Calculated properties

When the (100) surface of CuNi4Se8 (F-43m) is calculated with DFT-r2SCAN, the E<sub>vac</sub> − E<sub>F</sub> is 5.36 eV. As measured, Li2ZnSnS4 (Pc) has a band gap of 2.87 eV (powder, diffuse reflectance). When wurtz-kesterite Li<sub>2</sub>ZnSnS<sub>4</sub> is calculated with DFT-HSE06, the theoretical bandgap energy is 3.37 eV.